When hexagonal MnPtGa (P63/mmc) is calculated with r²SCAN+D4, the magnetic moment per atom is 1.35 μB/atom. Measurements on MnPtGa (P63/mmc) find a saturation moment per atom of 0.8767 μB (Ni2In type, powder, 4 K, VSM magnetometry).
When spinel manganese thiochromite is calculated with HSEsol, the average volume per atom is 18.1 A^3/atom. When MnCr2S4 (Fd-3m) is measured, the volume is 18.45 Å³/atom (diffraction).
When monoclinic germanium phosphide is calculated with HSE06+D3, the theoretical minimum direct band gap is 0.83 eV. Measurements on GeP (C2/m) find a band gap of 0.9 eV.
When cubic cobalt diselenide (#205) is calculated with LAK, the μ_spin(Co) is 2.45 Bohr magnetons.
When As2 In2 Sr1 (#194) is calculated with BEEF-vdW, the c33 is 77.8 GPa, the c44 is 24.8 GPa and the c66 is 28.6 GPa.
When Co2 O5 Sr2 (#46) is calculated with BLYP, the average volume per atom is 13.8 A^3/atom. In experiments on it, the volume is 13.36 Å³/atom (diffraction).
When galaxite (manganese aluminate) is calculated with SCAN (remark: in its own antiferromagnetic order), the magnetic moment per atom is 0.00 μB/atom.
When NiAs-type PtSn (#194) is calculated with HSE06, the average volume per atom is 20.2 A^3/atom. When it is measured, the volume is 19.81 Å³/atom (diffraction).